{"compound": "TlTaTe3", "space_group": "P63/mmc", "method": "r²SCAN", "volume per atom [A^3/atom]": 33.0}
{"compound": "rhombohedral ordered Mg0.8Cd0.2Te", "space_group": "R3m", "method": "r²SCAN", "volume per atom [A^3/atom]": 34.1}
{"compound": "rhombohedral CaV2N2", "space_group": "R-3m", "method": "r²SCAN", "volume per atom [A^3/atom]": 11.7}
{"compound": "tetragonal HgInAlTe4", "space_group": "I-4", "method": "HSE06+D3", "volume per atom [A^3/atom]": 31.7}
{"compound": "HgAu2SiSe4", "space_group": "I222", "method": "r2SCAN+rVV10", "volume per atom [A^3/atom]": 25.0}
{"compound": "tetragonal lutetium tellurate", "space_group": "P42/mnm", "method": "r2SCAN+rVV10", "volume per atom [A^3/atom]": 12.9}
{"compound": "MgMn2Ni2Ge2", "space_group": "P-4m2", "method": "r²SCAN", "volume per atom [A^3/atom]": 14.3}
{"compound": "tetragonal Rb2WBr6", "space_group": "I4/mmm", "expt.": "Rb2WBr6 (Fm-3m): volume 32.06 Å³/atom (diffraction)", "method": "r²SCAN", "volume per atom [A^3/atom]": 33.2}
{"compound": "tetragonal YLF", "space_group": "I41/a", "expt.": "volume 11.93 Å³/atom (diffraction)", "method": "GGA-PBE", "volume per atom [A^3/atom]": 12.3}
{"compound": "orthorhombic FeSbS", "space_group": "Fdd2", "system": "spin polarization neglected", "expt.": "FeSbS (P21/c): volume 16.63 Å³/atom (diffraction)", "method": "GGA-PBE", "volume per atom [A^3/atom]": 16.8}
{"compound": "trigonal Cu3FeF6", "space_group": "P-31m", "method": "r2SCAN+U", "volume per atom [A^3/atom]": 12.9}
{"compound": "LiIrF4", "space_group": "P21212", "method": "r2SCAN+U", "volume per atom [A^3/atom]": 11.1}
{"compound": "Pr2PdSb4", "space_group": "P-4m2", "method": "GGA-PBEsol", "volume per atom [A^3/atom]": 26.9}
{"compound": "cubic NaCd2", "space_group": "Fd-3m", "method": "LDA", "volume per atom [A^3/atom]": 22.5}
{"compound": "Fe2P-type Pt2Ge", "space_group": "P-62m", "system": "no spin", "method": "r²SCAN", "volume per atom [A^3/atom]": 15.5}
{"compound": "tetragonal LaOs4B4", "space_group": "P42/n", "method": "GGA-PBE", "volume per atom [A^3/atom]": 13.1}